Computed values

* Sb2Te3 (antimony telluride), isolated sheet: r2SCAN ionization energy 5.11 eV
* NbW2TiSi4 (space group Pmm2, No. 25): LDA lattice constant a 2.961 Å, lattice constant b 7.729 Å, lattice constant c 5.095 Å, density 8.841 g/cm³, mean distance to the nearest neighbour 2.552 Å
* GaAgY2 (space group P4/mmm, No. 123), at p = 3 GPa: LAK density of states within about 0.2 eV of the Fermi level 0.571 states/eV per atom, mean Fermi velocity 4.127 10⁵ m/s
* L12 InAg3, +0.5% equibiaxial strain in (110): revTPSS volume 17.8 Å³ per atom; vs experiment: unstrained InAg3 (Pm-3m): volume = 17.79 Å³/atom (diffraction)
* Al3Pt2 (space group P-3m1, No. 164), at p = 16 GPa: SCAN computed band gap 0.00 eV
* In2O3 (space group R-3): PBE+D3 computed band gap 0.95 eV; vs experiment: In2O3 (Ia-3): band gap = 2.6 eV
* Ni2CoSi6 (space group P-3m1, No. 164): LDA volume 12.4 Å³ per atom
* Pb2SnHf3O9 (space group P4/mmm): LAK hole mass (harmonic mean over directions) 0.553 m_e
* ZnCo4Fe2Si (space group R-3m, No. 166): PET-OMat-S (machine-learned potential) formation energy -0.25 eV per atom
* GaSe (gallium selenide), isolated sheet: PBE computed band gap 1.82 eV
* Zn3SeTe2 (space group P3m1, No. 156), -1% equibiaxial strain in (0001): Stillinger-Weber (force field) energy relative to the unstrained cell 2.270 meV/atom, mean in-plane stress, positive in tension -1.440 GPa
* Mg3SeTe2 (space group Imm2, No. 44), +1.5% equibiaxial strain in (010): LAK volume 32.3 Å³ per atom